DFT results

rutile (titanium dioxide), (110) face, 16.1 Å film by LDA → IP 7.63 eV; vs measured: ionisation energy = 8.2 eV ((110) face)
magnesium germanium nitride (11-20) surface (#156), 9.7 Å film by PBE → calculated Eg 0.71 eV; vs measured: MgGeN2 (Pna21): band gap = 4.28 eV (film, optical transmittance)
NiAl5 (100) surface (#12), 6.7 Å film by r2SCAN → calculated Eg 0.00 eV
ε-lutetium sulfide (0001) surface, 6.0 Å film by PBEsol → conduction band minimum below the vacuum level 3.07 eV
Mg2SnSiO6 (#146), gallium incorporated on the tin sublattice (GaSn), 1 in 4 by LAK → calculated largest Eg near the Fermi energy 4.821 eV, calculated energy gap between occupied and unoccupied states 0.000 eV
BiInI2Br4 (#1), ultrathin sheet, 3 layers by rVV10 → mean nearest-neighbor separation 2.834 angstrom, geometric thickness (center to center of the outermost atoms) 16.80 angstrom, mean interlayer spacing ⟨d⟩ 6.561 angstrom
ZrTa2Ga9 (100) surface (#12), 13.8 Å film by PBEsol → density of electronic states g(E) within roughly 0.2 eV on either side of the Fermi level 0.395 states/eV per atom
Ga5AlAs5Sb (#156) by GFN1-xTB (tight binding) → B0 58 GPa
SrZrB4C4 (#83), barium incorporated on the strontium sublattice (BaSr), 1 in 4 by PBEsol (remark: doubtful) → substitution energy 1.21 eV
Ge2SiC3 (010) surface (#8), 9.6 Å film by LDA → conduction band minimum below the vacuum level 4.55 eV
2H-lanthanum dibromide (#194), titanium incorporated on the lanthanum sublattice (TiLa), 1 in 8 by PBE+D3(BJ) → substitution energy 1.80 eV
perovskite sodium antimonate (100) surface, 5.5 Å film by HSE06@PBE → conduction band minimum below the vacuum level 4.45 eV
OsRu3P8 (#12) by PET-OMat-S (machine-learned potential) → B0 193 GPa
SrBi2O6 (P-31m) by MACE-MPA-0 (machine-learned potential) → formation energy -1.54 eV/atom
MoReS4 (#51), ultrathin sheet, 2 layers by vdW-DF2 → calculated Eg 0.00 eV
MgAg6Zn (P4/mmm), neutral Zn-on-Mg antisite, 32-atom cell by r2SCAN → mean outward displacement of first-shell atoms from the defect site -0.026 angstrom, maximum atomic displacement in the host lattice 0.045 angstrom